According to PBEsol+SOC, FeCo2Pb (Fm-3m) has a calculated band gap of 0.00 eV.
At the r²SCAN level, SrCa2Mg6N6 (P-31m) shows a calculated band gap of 2.62 eV.
At the r²SCAN level, KTe (Pbam) (-1.6% biaxial strain in the (001) plane) shows a calculated band gap of 1.12 eV.
According to HSE06, HfZrGeN (P-6m2) has a calculated band gap of 0.00 eV.
At the HSE12 level, A15 Mo3Ir (+2% uniaxial strain along [111]) shows a calculated band gap of 0.00 eV. As measured, unstrained Mo3Ir (Pm-3n) has a band gap of 0 eV (a metal, no gap).
According to HSE06, Sc3In2GaN6 (P3m1) (+2.25% shear strain between [1-100] and [0001]) has a calculated band gap of 2.28 eV.
At the HSE06 level, SnGeSb2S5 (R3m) shows a calculated band gap of 0.16 eV.
At the HISS level, B1 CdS (-1% biaxial strain in the (110) plane) shows a calculated band gap of 1.62 eV. Experimentally, unstrained CdS (hexagonal (greenockite)) has a band gap of 2.42 eV (direct).
According to r²SCAN, AlC2 (P6/mmm) (on the lattice of AlB2) has a calculated band gap of 0.00 eV.
At the PBEsol+D3 level, Al2C (P6_3/mmc) shows a calculated band gap of 0.00 eV.
According to r2SCAN+rVV10, H4SnN2F2 (C2/m) has a calculated band gap of 3.78 eV.
At the ωB97X level, BeZn3S4 (P-43m) shows a calculated band gap of 8.70 eV.
At the r²SCAN level, Ga5Al2SbAs6 (R3m) (+2% uniaxial strain along [11-20]) (remark: doubtful: so small a gap may close between the k-points) shows a calculated band gap of 0.03 eV.
At the HSE06+D3(BJ) level, 6H-CdI2 (P3m1) shows a calculated band gap of 3.17 eV. Measurements on CdI2 (phase not stated) find a band gap of 3.1 eV (bulk).
At the PBEsol level, In4Bi3N (P-43m) shows a calculated band gap of 0.00 eV.
At the GW (G0W0 from HSE06) level, InGa3PSb3 (Pmm2) shows a calculated band gap of 0.72 eV.
At the rMGGAC level, Ba2InPO6 (Fm-3m) (+0.75% biaxial strain in the (001) plane) shows a calculated band gap of 1.52 eV.
At the PBEsol level, Ru4NiPdAl4 (Amm2) (-1.5% uniaxial strain along [001]) shows a calculated band gap of 0.00 eV.
According to HSE06, TiNbZn (Imm2) has a calculated band gap of 0.00 eV.
According to BLYP, Rb2Na2MgZn3As4 (Fmm2) (remark: doubtful: the gap is so narrow that the bands may be crossed or inverted) has a calculated band gap of 0.14 eV.
At the GW (G0W0 from r2SCAN) level, 8H-ZnS (P6_3mc) (+1.6% biaxial strain in the (11-20) plane, other dimensions held) shows a calculated band gap of 3.44 eV. In the lab, unstrained ZnS (8H, P63mc) shows a band gap of 3.83 eV.
According to HSE06, orthorhombic ZnGeN2 (Pna21) has a calculated band gap of 3.29 eV. Experiment gives it a band gap of 3.3 eV (orthorhombic, direct).
According to r²SCAN, IrCo3Al4 (P4/mmm) has a calculated band gap of 0.00 eV.
According to HSE12, GaB3As4 (R3m) (at 10 GPa) (remark: doubtful) has a calculated band gap of 0.34 eV.